1. rhombohedral Ca3ScCrO6 (space group R-3c): PBE+U atomic volume 12 A^3/atom
2. hexagonal SiPb (space group P63/mmc): DFT (r2SCAN) N(E) within ~0.2 eV of E_F 0.552 states/eV per atom
3. trigonal Ge3Si (space group P-3m1): DFT-PBEsol (remark: doubtful: it includes the strain energy of another functional's geometry) ΔH_f 0.0 eV/atom
4. rhombohedral TaCrCN (space group R3m): DFT-PBEsol highest spin magnetic moment among all atomic sites 1.772 μ_B
5. cubic TiPtSi (space group F-43m), +0.5% uniaxial strain along [001]: DFT-PBE wavenumber of the lowest-lying optical phonon at the Brillouin zone centre (negative if imaginary) 246.8 1/cm, ε_∞ (isotropic average) 18.29, n_avg (long-wavelength limit, mean over directions) 4.276
6. trigonal Al4N3As (space group P3m1): DFT (LDA) ΔH_f -1.2 eV/atom
7. 4H-ZnS, +1.6% biaxial strain in the (0001) plane: Stillinger-Weber (force field) energy relative to the unstrained structure 2.899 meV per atom, direction-averaged in-plane stress σ_ip (positive for tension) 1.472 GPa
8. monoclinic SnGa4Se7 (space group Pc), +0.5% uniaxial strain along [001]: GLLB-SC calculated energy band gap 2.8 eV; vs experiment: unstrained SnGa4Se7 (Pc): band gap = 2.55 eV
9. orthorhombic Ga3PAs2 (space group Imm2), -2.25% uniaxial strain along [001]: GFN1-xTB (tight binding) energy relative to the unstrained structure 2.211 meV per atom, applied uniaxial stress (σ > 0 for tension) -1.311 GPa
10. trigonal VPt2Se6 (space group P-3m1): rev-vdW-DF2 atomic volume 21 A^3/atom
11. Ba2CaMoO6 (space group Fm-3m), +1.5% biaxial strain in the (001) plane: HSE06@PBE calculated energy band gap 3.8 eV
12. orthorhombic Ga2AlPAs2 (space group Imm2), +1% biaxial strain in the (001) plane, other dimensions held: DFT-PBE (remark: doubtful) ε_∞ (isotropic average) 11.82, n_avg (long-wavelength limit, mean over directions) 3.438
13. α-Si3N4, -3% biaxial strain in the (0001) plane: HSE06@PBE calculated E_g^dir 6.697 eV; vs experiment: unstrained Si3N4 (P31c): optical gap = 5.6 eV (powder, diffuse reflectance edge)
14. rhombohedral BaTiO3, +1.5% biaxial strain in the (0001) plane: PET-OMAD-S (machine-learned potential) energy relative to the unstrained structure 5.297 meV per atom, direction-averaged in-plane stress σ_ip (positive for tension) 4.259 GPa
15. TaW2MoP4 (space group Amm2): MS2 ΔH_f -0.5 eV/atom
16. trigonal Hf3Sn2Se6Te4 (space group P3m1): SCAN N(E) within ~0.4 eV of E_F 0.266 states/eV per atom
17. monoclinic WMo3S4Te4 (space group Pm), -1.5% biaxial strain in the (001) plane: rev-vdW-DF2 directional harmonic mean hole mass ⟨1/m_h*⟩⁻¹ 2.080 m_e, energy relative to the unstrained structure 6.520 meV per atom, direction-averaged in-plane stress σ_ip (positive for tension) -3.148 GPa
18. CdZrO3 (space group R3c): HSE06@PBE calculated E_g^dir 4.169 eV
19. orthorhombic Sc3V3Bi2 (space group Amm2), at 2 GPa: optB88-vdW (remark: doubtful) atomic volume 20 A^3/atom
20. rhombohedral ZrMoN2 (space group R-3m): PET-OMat-S (machine-learned potential) ΔH_f -1.0 eV/atom
21. rhombohedral HfZr2SiO8 (space group R-3m): MACE-MPA-0 (machine-learned potential) Hill shear modulus 74.25 GPa, Young's modulus (Voigt–Reuss–Hill average) 201.4 GPa, elastic tensor component C11 311.6 GPa, elastic tensor component C12 174.8 GPa, elastic tensor component C13 203.1 GPa, elastic tensor component C33 316.2 GPa
22. tetragonal Cs2SnCdI6 (space group P4/m), +1.5% biaxial strain in the (100) plane, other dimensions held: HSE06@PBE calculated E_g^dir 2.107 eV
23. tetragonal Si3C2Ge (space group I-4m2): DFT (r2SCAN) N(E) within ~0.2 eV of E_F 0.053 states/eV per atom
24. In5Al2Sb7 (space group R3m): DFT-PBE atomic volume 35 A^3/atom
25. orthorhombic TiGeO4 (space group Pnc2), on the lattice of SnGeO4: HSE03 calculated E_g^dir 3.403 eV
26. rhombohedral CaNTe3 (space group R-3): PBE+D3(BJ) ΔH_f -0.1 eV/atom
27. orthorhombic NbTaSi2 (space group Pmm2), at 2.5 GPa: DFT (r2SCAN) lattice parameter a 4.633 angstrom, cell parameter along the b axis 7.494 angstrom, unit-cell parameter c 7.097 angstrom, ρ 8.896 g cm⁻³, mean nearest-neighbour distance 2.578 angstrom, mean first-shell distance at the Nb site 2.837 angstrom
28. monoclinic CaLa2TiO6 (space group P21/c), -1.5% uniaxial strain along [010]: MACE-MPA-0 (machine-learned potential) atomic volume 14 A^3/atom
29. hexagonal Mg7Ti (space group P-6m2), +0.75% biaxial strain in the (0001) plane: DFT-PBE net magnetic moment μ 0.2 Bohr magnetons per atom
30. tetragonal Rb2SnBrClI4 (space group I4mm), on the lattice of Cs2SnBrClI4: DFT-PBEsol (remark: doubtful: the gap is so narrow that the bands may be inverted) directional harmonic mean hole mass ⟨1/m_h*⟩⁻¹ 0.744 m_e
31. sphalerite-type CdSe, -0.75% biaxial strain in the (111) plane: DFT-PBEsol energy relative to the unstrained structure 1.047 meV per atom, direction-averaged in-plane stress σ_ip (positive for tension) -0.649 GPa
32. L12 La3In: PBE+D3(BJ) (remark: doubtful) average Fermi velocity 2.996 10⁵ m/s